## MgZnO2 (space group R-3m), -3% biaxial strain in the (0001) plane
PBE results
theoretical Eg: 2.84 eV
measured: Mg0.5Zn0.5O (alloy): band gap 4.5 eV (film)

## Ge3Si (space group R-3m), +1% isotropic strain within the (0001) plane
rev-vdW-DF2 results
volume per atom: 23.4 A^3/atom

## rock-salt SnSb (space group Fm-3m), +1% uniaxial strain along [001]
MACE-MPA-0 (machine-learned potential) results
strain energy: 1.037 meV atom⁻¹
uniaxial stress (+ tensile, − compressive): 1.113 GPa

## WMoSiN (space group Pmm2), under uniaxial strain of +3% in the [010] direction
r2SCAN results
D(E) averaged from about 0.2 eV below to about 0.2 eV above EF: 0.396 states/eV per atom
mean magnitude of the group velocity on the Fermi surface: 3.956 10⁵ m/s

## 4H-silicon carbide, +1% isotropic strain within the (11-20) plane
PBEsol results
remark: without LO-TO splitting
highest optical phonon frequency at Γ: 885 cm^-1
measured: unstrained SiC (3-layer polytype, F-43m): highest zone-centre phonon 795 cm⁻¹ (Raman)

## AlB2N3 (space group Cmc21), under an applied pressure of 12 GPa
r2SCAN results
theoretical Eg: 4.92 eV

## Al2AsSb (space group P3m1)
PET-OMat-S (machine-learned potential) results
volume per atom: 26.8 A^3/atom

## BaSrTi2O6 (BST50) (space group Fm-3m), under uniaxial strain of +3% in the [111] direction
rigid-ion Morse (force field) results
frequency of the lowest Γ-point optical mode (negative values denote imaginary frequencies): 116.2 cm^-1

## Na2TaNbO6 (space group P4/mmm), -1% isotropic strain within the (001) plane
PBE results
lattice strain perpendicular to the (001) planes: 0.342 %

## RbC8 (rubidium graphite) (space group Fddd), under an applied pressure of 4 GPa
PBE results
theoretical Eg: 0.00 eV
measured: RbC8 (Fddd) at ambient pressure: band gap 0 eV (a metal, no gap)

## SiSn (space group Pm-3m)
GFN1-xTB (tight binding) results
volume per atom: 17.2 A^3/atom

## ThSe2 (thorium diselenide) (space group Pnma)
r2SCAN results
theoretical direct band gap: 1.031 eV